Calculated properties

| Formula | Space group | System | Functional | Remark | Result | experiment |
|---|---|---|---|---|---|---|
| chalcopyrite silver indium telluride | - | P = 1 GPa | HSE06 | - | unit-cell edge length a 6.482 Å; c lattice constant 12.73 Å; density 5.937 g/cm3; avg. NN distance r<sub>NN</sub> 2.787 Å; minimum first-shell coordination distance d<sub>min</sub> of Ag 2.785 Å; longest Ag bond length in the first coordination shell 2.785 Å | AgInTe2 (chalcopyrite, I-42d) at ambient pressure: a = 6.419, c = 12.58 Å, density = 6.12 g/cm³ (X-ray) |
| BaTiWO<sub>6</sub> | P312, No. 149 | - | CHGNet 0.3.0+D3(BJ) (machine-learned potential) | without LO-TO splitting | highest-frequency Γ mode without LO–TO splitting 727 1/cm | - |
| Rb<sub>2</sub>AuCuTe<sub>2</sub> | C2/m, No. 12 | - | rev-vdW-DF2 | without LO-TO splitting | highest-frequency Γ mode without LO–TO splitting 263 1/cm | - |
| cadmium metaphosphate | P-31m, No. 162 | - | PBEsol | - | ε(0) 10.1 | - |
| GaB<sub>2</sub>N<sub>2</sub>P | I-4m2, No. 119 | - | r2SCAN | - | m<sub>h</sub>* (harmonic average over directions) 0.344 m₀ | - |
| wurtzite BeO | P63mc | +6.75% shear strain between [1-100] and [11-20] | mTASK | - | theoretical band gap 10.06 eV | unstrained BeO (wurtzite, P63mc): band gap = 10.6 eV |
| Rb2Pb2S3 | C2/m | - | r2SCAN+SOC | - | E<sub>form</sub> -0.86 eV atom⁻¹ | - |
| LaPdSi | P-6m2, No. 187 | +2.4% uniaxial strain parallel to [1-100] | r2SCAN | - | theoretical band gap 0.00 eV | - |
| In3AlNAs3 | Cm | - | r2SCAN | - | density 5.444 g/cm3; avg. NN distance r<sub>NN</sub> 2.308 Å; unit-cell edge length a 13.38 Å; length of lattice vector b 4.058 Å; c lattice constant 6.962 Å; conventional-cell β 99.85 deg | - |
| ordered ZnS<sub>0.5</sub>Te<sub>0.5</sub> | R3m, No. 160 | - | Stillinger-Weber (force field) | without LO-TO splitting | highest-frequency Γ mode without LO–TO splitting 438 1/cm | - |
| Si7Ge9 | P3m1 | +0.8% uniaxial strain along [0001] | GW (G₀W₀@r2SCAN) | - | theoretical minimum direct band gap 1.099 eV | - |
| Ta<sub>2</sub>VMnCo<sub>2</sub> | C2/m, No. 12 | - | PBEsol | - | polycrystalline longitudinal elastic wave velocity v<sub>l</sub> 5.627 km/s; polycrystalline shear wave velocity 2.978 km/s; elastic Debye temperature θ<sub>D</sub> 422.6 K | - |